First-principles data

According to PBEsol, BaN2 [C2/c] has a cell volume per atom of 17.8 Å³/atom. Experimentally, BaN2 (C2/c) has a volume of 18.37 Å³/atom (295 K, diffraction). At the r2SCAN level, YSF [P-6m2] shows a cell volume per atom of 16.9 Å³/atom. Experimentally, YSF (P63/mmc) has a volume of 19.88 Å³/atom (diffraction). According to HSE06, AgCuMgSnTe4 [I-4] (+1% uniaxial strain along [001]) has a cell volume per atom of 31.9 Å³/atom. According to r2SCAN+SOC, CaTlSbBr6 [P312] has a cell volume per atom of 37.2 Å³/atom. According to PET-OMAD-S (machine-learned potential), CdMg2S2Se [R3m] has a cell volume per atom of 24.4 Å³/atom. At the PBEsol level, RuS2 [P42/mnm] shows a cell volume per atom of 16.9 Å³/atom. Measurements on RuS2 (Pa-3) find a volume of 14.72 Å³/atom (diffraction). At the PBEsol level, Pb3Ge3S2Se2Te2 [Cm] shows a cell volume per atom of 26.4 Å³/atom. At the r2SCAN level, Mg2Hg2SSe3 [P3m1] shows a cell volume per atom of 27.0 Å³/atom. According to PET-OMat-S (machine-learned potential), AlN [F-43m] (+1.5% uniaxial strain along [111]) has a cell volume per atom of 10.8 Å³/atom. When unstrained AlN (P63mc) is measured, the volume is 10.43 Å³/atom (diffraction). According to HSE06, SrAu4ZnIn [I-4m2] has a cell volume per atom of 20.4 Å³/atom. According to PBEsol, In6Bi3Te2Se [C2/m] has a cell volume per atom of 28.7 Å³/atom. According to SCAN, WAl [P4/mmm] has a cell volume per atom of 15.0 Å³/atom.